formula	space group	functional	cell volume per atom [Å³/atom]	measured
hexagonal NbTiN2	P-6m2	PBEsol	9.9	-
Zr3Al	Pm-3m	r2SCAN	20.9	volume 21.18 Å³/atom (diffraction)